Calculated properties

With GGA-PBEsol, we obtain for Li5TaO5 (space group C2/m) (remark: doubtful: it includes the strain energy of another functional's geometry) a formation energy of -2.35 eV atom⁻¹.

Calculations on wurtzite aluminium nitride ((101̄0) biaxial strain, ε = -1.6%) with MEAM (force field) yield an atomic volume of 10.3 Å³ per atom. Experiment gives unstrained AlN (P63mc) a volume of 10.43 Å³/atom (diffraction).

With SevenNet-0 (machine-learned potential), we obtain for tantalum monophosphide (TaP) (space group P6̄m2) an atomic volume of 15.9 Å³ per atom.

With mBJ, we obtain for Sr2SiCO6 (space group R32) (on the lattice of Ca2SiCO6) a computed minimum direct energy gap of 6.562 eV.